DFT results

formula & symmetry & system & method & remark & result & experimental value \\
\hline
AlBr4 & P-1 & neutral H interstitial, 30-atom cell & r2SCAN+D3(BJ) & - & total magnetic moment per cell 1 Bohr magnetons & - \\
Hf₂Pd & Fd3̄m & point defect V_Hf⁰ (6-fold site), 24-atom cell, Pd-rich & optB86b-vdW & doubtful: it includes the strain energy of another functional's geometry & defect formation energy 1.97 eV & - \\
CaMoO₄ (calcium molybdate) & C2/m & point defect W_Mo (site 1 of 2), 12.5% W & CAM-B3LYP+SOC & doubtful: the cell isn't fully relaxed & theoretical widest band gap in the vicinity of the Fermi level 8.909 eV; theoretical HOMO-LUMO gap 8.909 eV & undoped CaMoO4 (I41/a): band gap 4.76 eV (single crystal, optical absorption edge) \\
Cs3Rb2I5 & C2/m & (100) surface, 15.3 Å film & HISS & - & conduction band minimum below the vacuum level 1.67 eV & - \\
RbNa4I5 & C2/m & (110) surface, 8.8 Å film & DFT-PBEsol & - & theoretical band gap 3.43 eV & - \\
Pt₄In & I4/m & (100) surface, 12.5 Å film & DFT (LDA) & doubtful: it includes the strain energy of another functional's geometry & surface energy γ 1.95 J/m^2 & - \\
Zn3MoN4 & Pmn21 & As substituting for N (site 2 of 3), 1 in 16 & DFT-HSE06 & - & theoretical widest band gap in the vicinity of the Fermi level 2.247 eV; theoretical HOMO-LUMO gap 2.247 eV & - \\
Mg3IrAu2 & P4/mmm & (110) surface, 4.4 Å film & optB86b-vdW & doubtful: it includes the strain energy of another functional's geometry & surface energy γ 1.31 J/m^2 & - \\
TiSiGe & Fdd2 & neutral Ge vacancy, 36-atom cell, from the pure elements & PET-OMAD-S (machine-learned potential) & - & defect formation energy 2.21 eV & - \\
YCu₄Zn₂ & I4/mmm & (101) surface, 7.8 Å film & r2SCAN+SOC & - & vacuum work function 4.59 eV & - \\
ordered Mg₀.₂₅Zn₀.₇₅O & P2₁/m & point defect V_Zn⁰ (site 1 of 3), 32-atom cell, from the pure elements & MACE-MPA-0 (machine-learned potential) & - & defect formation energy 3.12 eV & - \\
dittmarite-type KH₂MnPO₅ & - & (100) surface, 11.3 Å film & DFT-PBEsol & not the ground state & maximum atom-resolved spin moment 3.988 Bohr magnetons & - \\